Crystal; Symmetry; Case; Method; Remark; Volume [Å3/atom]; observed
Ta2WMoP4; P-6m2; -; PBEsol; -; 14.8; -
Pb3SnSe2Te2; R3m; -; r²SCAN; -; 31.6; -
Al4BP5; R3m; -; GFN1-xTB (tight binding); -; 19.6; -
Ca2Ge3; C2/m; -; r²SCAN+rVV10; -; 24.1; -
In3BP3As; R3m; -; r²SCAN+D3(BJ)-ATM; -; 22.7; -
Zn2SnGeN4; Pc; -; PET-MAD-S 1.6 (machine-learned potential); -; 12.4; -
RbCu3Se2; P-3m1; -; PET-OMAD-S (machine-learned potential); -; 26.5; -
MgTiCuZn; F-43m; at 20 GPa; HSE06; -; 13.2; -
ZrSn3S6Se2; C2/m; -; rev-vdW-DF2; -; 24.9; -
TiNbMoSi6; P2; -; PBEsol; -; 13.8; -
Pb2Mn2S3Te; Pm; -; PBEsol; not the ground state; 27.3; -
CsLuO2; P63/mmc; -; MACE-MPA-0 (machine-learned potential); -; 17.9; -
Ti2NiAu; P4mm; ε_biax = +2.4% in the (100) plane; r²SCAN; -; 15.4; -
BaCa2Se2S; Imm2; -; PBEsol; -; 27.7; -
RbInO2; R-3m; -; MACE-MPA-0 (machine-learned potential); -; 16.2; -
TiSiO4 (titanium orthosilicate); I-4; ε_biax = +1.5% in the (001) plane; PBEsol; -; 20.6; -
CsRbAu2O4; Amm2; pressure: 3 GPa; PBEsol; -; 19.8; -
NbWO4; Pm; -; LDA; -; 11.4; -
BaIrNiCu; R3m; ε_biax = -0.8% in the (0001) plane; r²SCAN+rVV10; -; 20.4; -
Cd3Sn3S4Se2; P3m1; -; r²SCAN; -; 23.2; -
ordered In0.5Ga0.5As; P4/nmm; -; PET-OMAD-S (machine-learned potential); -; 21.1; -
kesterite-type copper zinc tin sulphide; -; -4.5% axial strain in the [001] direction; PBEsol; -; 19.2; unstrained Cu2ZnSnS4 (I-4): volume 20.02 Å³/atom (293 K, diffraction)
CaPbWO6; P312; -; r²SCAN+rVV10; -; 13.7; -
Ba2PbGe; C2; -; PBEsol; -; 36.0; -